DFT results

When Li3VO4 (space group Pmn21) (at 3 GPa) is calculated with DFT (PBEsol), the unit cell dimension a is 6.231 Å, the b-axis lattice constant is 5.362 Å, the c-axis length is 4.827 Å, the density ρ is 2.796 g/cm3, the mean nearest-neighbour distance is 1.792 Å and the shortest V–X distance (X in the first shell) is 1.709 Å. Experiment gives Li3VO4 (Pmn21) a = 6.326, b = 5.446, c = 4.947 Å (diffraction, on the paper's own axes).
When Mg2InGa3O8 (space group No. 166) (-0.8% biaxial strain in the (0001) plane) is calculated with DFT (PBEsol), the conduction-band effective mass is 0.27 m₀.
When As2O5 (space group Fdd2) (+1.2% biaxial strain in the (100) plane) is calculated with MACE-MPA-0 (machine-learned potential), the total energy per atom referenced to zero strain is 0.569 meV per atom and the average in-plane stress (σxx + σyy)/2 (tensile > 0) is 0.444 GPa.
We ran PET-OMAD-S (machine-learned potential) on Fe2Si3 (space group No. 116) (+0.75% uniaxial strain along [100]) (remark: doubtful) and found that its volume is 12 Å³/atom.
We ran r2SCAN meta-GGA on ZrTiVSi3 (space group No. 38) and found that its distance from Zr to its farthest first-shell neighbor is 2.874 Å.
We ran DFT (PBE) on PdFeCo (space group I4mm) (on the lattice of MnFeCo) (remark: doubtful) and found that its mean density of states in a window of roughly ±0.2 eV centred on EF is 1.113 states/eV per atom and its spin polarisation of the electronic states near the Fermi level is -28.50 %.
We ran MACE-MPA-0 (machine-learned potential) on Cs6NiCdO2 (space group No. 187) (-1.5% biaxial strain in the (10-10) plane, other dimensions held) and found that its total energy per atom referenced to zero strain is 0.806 meV per atom and its average in-plane stress (σxx + σyy)/2 (tensile > 0) is -0.176 GPa.
We ran rev-vdW-DF2 on CrTaS4 (space group No. 187) (+3% biaxial strain in the (0001) plane) and found that its unit cell dimension a is 3.287 Å, its c-axis length is 11.91 Å, its density ρ is 5.378 g/cm3, its mean nearest-neighbour distance is 2.415 Å, its shortest Cr–X distance (X in the first shell) is 2.360 Å and its distance from Cr to its farthest first-shell neighbor is 2.360 Å.
When Ti3VB4 (space group No. 6) is calculated with PET-MAD-S 1.6 (machine-learned potential), the modulus of rigidity (Hill average) is 169.3 GPa, the modulus of elasticity (Hill average) is 387.2 GPa, the VRH Poisson's ratio is 0.144, the aggregate compressional wave velocity VP is 9.181 km s⁻¹, the transverse elastic wave velocity in the polycrystal is 5.922 km s⁻¹ and the ΘD (elastic) is 891.7 K.
When Sc3InN4 (space group No. 12) (-1.5% biaxial strain in the (001) plane, other dimensions held) is calculated with revPBE, the conduction-band effective mass is 0.46 m₀.
When CsBaClI2 (space group No. 123) is calculated with MACE-MPA-0 (machine-learned potential) (remark: without LO-TO splitting), the maximum zone-center phonon frequency (no LO-TO splitting) is 205 cm-1.
We ran DFT (PBEsol) on B20 ruthenium monosilicide and found that its VRH Poisson's ratio is 0.294, its aggregate compressional wave velocity VP is 6.747 km s⁻¹, its transverse elastic wave velocity in the polycrystal is 3.645 km s⁻¹ and its ΘD (elastic) is 516.4 K.
When PtRu5 (space group No. 164) is calculated with MACE-MPA-0 (machine-learned potential) (remark: without LO-TO splitting), the maximum zone-center phonon frequency (no LO-TO splitting) is 204 cm-1.
We ran PET-OMat-S (machine-learned potential) on CsRbAl2Cl6 (space group No. 216) and found that its formation enthalpy is -1.7 eV/atom.
We ran PBE0@PBE on 6H-zinc sulfide (started as P63mc (form 1)) and found that its calculated energy band gap is 4.2 eV. Experimentally, ZnS (P63mc) has a band gap of 3.84 eV (6H).
When ThCoZn4 (space group No. 63) is calculated with PET-OMat-S (machine-learned potential), the volume is 18 Å³/atom.
We ran PW91 on a 2D sheet of TiSnSe4 (+1.6% biaxial strain in its plane) and found that its total energy per atom referenced to zero strain is 4.334 meV per atom and its average in-plane stress σ2D (+ tensile, − compressive) is 1.050 N/m.
We ran rVV10 on diamond (carbon) and found that its volume is 6 Å³/atom. In experiments on it, the volume is 5.67 Å³/atom (303 K, diffraction).
When InNbC2 (space group No. 186) (+1.2% biaxial strain in the (11-20) plane) is calculated with DFT (PBEsol), the unit cell dimension a is 3.556 Å, the c-axis length is 11.41 Å, the density ρ is 6.229 g/cm3, the mean nearest-neighbour distance is 2.056 Å, the shortest C–X distance (X in the first shell) is 1.950 Å and the distance from C to its farthest first-shell neighbor is 2.344 Å.
We ran GW (G0W0@PBE) on CsKMgSe2 (space group No. 115) and found that its calculated energy band gap is 2.9 eV.
When corundum vanadium sesquioxide (+1.5% biaxial strain in the (0001) plane, other dimensions held) is calculated with DFT (PBEsol), the maximum spin magnetic moment on a single atom is 1.037 μB, the total energy per atom referenced to zero strain is 6.185 meV per atom and the average in-plane stress (σxx + σyy)/2 (tensile > 0) is 7.355 GPa. Experiment gives unstrained V2O3 (R-3c) an ordered moment of 1.2 μB (for V).
We ran PW91 on W3Nb (space group No. 65) and found that its volume is 17 Å³/atom.
When Ge2Ga2Te5 (space group P-3m1) is calculated with LAK (remark: doubtful: it includes the strain energy of another functional's geometry), the formation enthalpy is 0.0 eV/atom.
We ran revPBE on BaSrMg4As4 (space group No. 164) (remark: doubtful: it includes the strain energy of another functional's geometry) and found that its formation enthalpy is -1.0 eV/atom.
When Fe2PtPd9 (space group No. 123) is calculated with RPBE, the mean density of states in a window of roughly ±0.4 eV centred on EF is 1.055 states/eV per atom, the spin polarisation of the electronic states near the Fermi level is -30.97 % and the maximum spin magnetic moment on a single atom is 3.450 μB.
When NbRh3 (space group Pm-3m) (at 7.5 GPa) is calculated with PET-OMat-S (machine-learned potential), the bulk modulus B0 is 276 GPa.
We ran EAM (force field) on CoCu (space group No. 187) and found that its bulk modulus B0 is 141 GPa.
We ran TPSS on Pt2CuAl (space group No. 123) (+3% uniaxial strain along [110], other dimensions held) and found that its calculated energy band gap is 0.0 eV.
When Fe2OF3 (space group Cmcm) is calculated with PBE+U (remark: not the ground state; doubtful), the mean density of states in a window of roughly ±0.4 eV centred on EF is 0.270 states/eV per atom and the spin polarisation of the electronic states near the Fermi level is -100 %.
When Ni3Cu3Al2 (space group P-4m2) is calculated with EAM (force field), the bulk modulus B0 is 62 GPa.
When B3N2As (space group No. 194) (on the lattice of B3N2P) is calculated with rVV10 (remark: doubtful: the gap is so narrow that the bands may be inverted), the directionally averaged hole effective mass (harmonic mean) is 0.042 m₀.
We ran DFT (PBEsol) on rhombohedral LaAlO3 (space group R-3c) (+1.5% uniaxial strain along [11-20]) and found that its mean transverse normal strain is -0.371 %.